Calculated properties

With vdW-DF2, we obtain for BiBa6B3S12 (space group No. 14) a volume of 28 Å³ per atom. When BiBa6B3S12 (P21/c) is measured, the volume is 25.68 Å³/atom (293 K, diffraction).
Calculations on scheelite-type SrMoO4 (space group I41/a) with MS2 yield a calculated least direct gap of 4.01 eV.
With PET-OMATPES (a learned potential that was trained on r2SCAN), at its own relaxed structure and not DFT's, we obtain for cubic Laves phase Ir2Gd a volume of 18 Å³ per atom. In the lab, it shows a volume of 17.93 Å³/atom (diffraction).
Calculations on KSbSe2 (space group No. 2) with HSE06 yield a calculated least direct gap of 1.99 eV.
With rev-vdW-DF2, we obtain for C15 ZrFe2 (space group Fd-3m) a volume of 14 Å³ per atom. In the lab, it shows a volume of 14.83 Å³/atom (diffraction).
Calculations on Nd2Zr2O7 (space group Fd-3m) with r2SCAN+rVV10 (remark: the highest polar mode's) yield a TO phonon at Γ of 503 cm⁻¹.
With vdW-DF-cx, we obtain for hcp yttrium (space group No. 194) a spin moment of Y of 0.00 μB.
With r2SCAN+rVV10, we obtain for scheelite-type CaMoO4 (space group I41/a) an elastic constant C33 of 140 GPa, an elastic constant C44 of 39.1 GPa and an elastic constant C66 of 48.4 GPa. Measurements on it find a C33 of 126 GPa (single crystal, 293 K), a C44 of 36.9 GPa (tetragonal 4/m, single crystal) and a C66 of 46.1 GPa (single crystal, 293 K).
With SCAN, we obtain for Ag3VO4 (space group C2/c) a volume of 14 Å³ per atom. In experiments on Ag3VO4 (C2/c), the volume is 14.55 Å³/atom (153 K, diffraction).
Calculations on rock-salt europium monotelluride with RPBE yield a volume of 37 Å³ per atom. Experiment gives it a volume of 35.68 Å³/atom (diffraction).
Calculations on rock-salt NaCl (space group No. 225) with optB86b-vdW (remark: without LO-TO splitting) yield a highest zone-center phonon of 174 cm⁻¹. As measured, NaCl (Fm-3m) has a highest zone-centre phonon of 164 cm⁻¹ (film, far-infrared transmission).
With revPBE, we obtain for V2GeC MAX phase a lattice constant a of 3.017 Å and a lattice constant c of 12.282 Å. Experimentally, it has a = 3, c = 12.25 Å (MAX phase).
Calculations on inverse spinel magnesium thioindate (space group No. 74) with vdW-DF3-opt2 yield a calculated least direct gap of 0.92 eV.
Calculations on nickel orthovanadate (Ni3V2O8) (space group No. 64) with rVV10 yield a spin moment of Ni of 1.48 μB. Experimentally, Ni3V2O8 (Cmce) has an ordered moment of 2.28 μB (single crystal, for Ni, 0.1 K, single-crystal neutron diffraction).
Calculations on D022 niobium trialuminide (space group No. 139) with MACE-MPA-0 (a learned potential that was trained on PBE), at its own relaxed structure and not DFT's yield a volume of 15 Å³ per atom.
Calculations on Ba3P3O10Cl (space group No. 29) with RPBE yield a formation energy of -2.6 eV per atom.
With r2SCAN0, we obtain for europium diselenide (EuSe2) (space group No. 140) a formation energy of -1.6 eV per atom.
Calculations on rock-salt RbI (space group Fm-3m) with vdW-DF-cx yield a lattice constant a of 7.340 Å. Measurements on it find a = 7.33 Å (rock salt, 298 K).
With r2SCAN+D3, we obtain for BN (space group F-43m) an electronic permittivity of 4.45. Experimentally, it has an electronic permittivity of 4.5.
Calculations on α-aluminum(III) oxide (structure relaxed at the r²SCAN level) with an optimally tuned hybrid yield a calculated band gap of 9.8 eV. Measurements on it find an optical gap of 8.7 eV (alpha (corundum), optical absorption).
With r2SCAN+D4, we obtain for CeB4 (space group P4/mbm) a spin moment of Ce of 0.15 μB.
With OFR2, we obtain for Ni2TiSn (space group Fm-3m) a magnetic moment of 0.0 μB per atom.
Calculations on molybdenum(V) fluoride (MoF5) (space group No. 12) with r2SCANh yield a magnetic moment of 0.0 μB per atom.
Calculations on cubic barium zirconium oxide with HSEsol yield an elastic constant C33 of 346 GPa, an elastic constant C44 of 94.5 GPa and an elastic constant C66 of 94.5 GPa.